In2AlGaSe4 (I-42m), on the lattice of In2AlGaTe4 / HSE06 (remark: without LO-TO splitting) / top optical phonon 346 cm-1
γ-Ge3N4 (Fd-3m), -1.5% uniaxial strain along [111] / PBEsol (remark: without LO-TO splitting) / top optical phonon 841 cm-1; vs measured: unstrained Ge3N4 (Fd-3m): highest zone-centre phonon 854 cm⁻¹ (polycrystal, Raman)
tetragonal YMoGe (P4/nmm), on the lattice of YTaGe / HISS (remark: doubtful; without LO-TO splitting) / top optical phonon 254 cm-1
rhombohedral In2Al3P2Sb3 (R3m), at 2 GPa / r²SCAN (remark: without LO-TO splitting) / top optical phonon 444 cm-1
stannite Cu2CdGeS4 / r²SCAN (remark: without LO-TO splitting) / top optical phonon 374 cm-1; vs measured: Cu2CdGeS4 (Pmn21): highest zone-centre phonon 388 cm⁻¹ (powder, 295 K, micro-Raman)
MgZnSn2O6 (R3) / HISS (remark: without LO-TO splitting) / top optical phonon 680 cm-1
Y4HfZrN6 (C2/m) / HSE06 (remark: without LO-TO splitting) / top optical phonon 583 cm-1
orthorhombic Sr2Ru4Si2AsP (Amm2) / MACE-MPA-0 (machine-learned potential) (remark: without LO-TO splitting) / top optical phonon 361 cm-1
Mg5ZnO6 (P-4m2), at 1.5 GPa / PBEsol (remark: without LO-TO splitting) / top optical phonon 707 cm-1
corundum V2O3 (R-3c), -3% biaxial strain in the (10-10) plane / r²SCAN (remark: doubtful; without LO-TO splitting) / top optical phonon 600 cm-1
MgHg3SeTe3 (R3m), +1.6% biaxial strain in the (0001) plane / PBEsol (remark: without LO-TO splitting) / top optical phonon 250 cm-1
tetragonal LiZnPO4 (I-4) / MACE-MPA-0 (machine-learned potential) (remark: without LO-TO splitting) / top optical phonon 950 cm-1